vacancy-ordered double perovskite cesium hexachlorotellurate by GGA-PBEsol → ν_VRH 0.264, longitudinal sound velocity vl (polycrystalline) 2.336 km s⁻¹, speed of sound (shear waves, polycrystal) 1.324 km s⁻¹, elastic Debye temperature θD 138.7 K
fcc nickel hydride by GGA-PBEsol → ν_VRH 0.345, longitudinal sound velocity vl (polycrystalline) 6.415 km s⁻¹, speed of sound (shear waves, polycrystal) 3.122 km s⁻¹, elastic Debye temperature θD 569.2 K; vs experiment: Debye temperature 366 K
fluorite-type mercury(II) fluoride by GGA-PBEsol → ν_VRH 0.425, longitudinal sound velocity vl (polycrystalline) 3.656 km s⁻¹, speed of sound (shear waves, polycrystal) 1.320 km s⁻¹, elastic Debye temperature θD 184.2 K
zinc-blende GaN [F-43m] by GGA-PBEsol → ν_VRH 0.262, longitudinal sound velocity vl (polycrystalline) 7.345 km s⁻¹, speed of sound (shear waves, polycrystal) 4.170 km s⁻¹, elastic Debye temperature θD 614.0 K; vs experiment: GaN (P63mc): Poisson's ratio 0.18 (single crystal, 298 K), transverse speed of sound 4.444 km/s (single crystal, average of measured single-crystal elastic constants); GaN (wurtzite, P63mc): longitudinal speed of sound 8 km/s, Debye temperature 600 K